Calculated properties

Within PBEsol, Sb4SSe5 (space group C2/m) (-1.2% (001) biaxial strain) is found to have a volume of 27 Å³/atom.
Within EAM (force field), Ni5Co (space group Cmmm) is found to have a volume of 11 Å³/atom.
WSnO5 (space group C2) (+1% strain applied along the [010] axis) was studied in PBEsol, where its volume equals 12 Å³/atom.
CB4Cl6O (space group R3m) (1 GPa) was studied in r2SCAN+D3(BJ), where its volume equals 20 Å³/atom. In the lab, CB4Cl6O (R3m) at ambient pressure shows a volume of 22.69 Å³/atom (292 K, diffraction).
Within MACE-MPA-0 (machine-learned potential), MnS (manganese(II) sulfide) (space group P4_2/mnm) is found to have a volume of 24 Å³/atom. In the lab, MnS (F-43m) shows a volume of 21.95 Å³/atom (diffraction).
Within MACE-MPA-0 (machine-learned potential), Ta8Ru3In (space group P4/mmm) is found to have a volume of 17 Å³/atom.
Within rev-vdW-DF2, N (nitrogen) (space group C2/c) (4 GPa) is found to have a volume of 14 Å³/atom.
Within PET-OMat-S (machine-learned potential), NiO2F (space group C2221) is found to have a volume of 11 Å³/atom.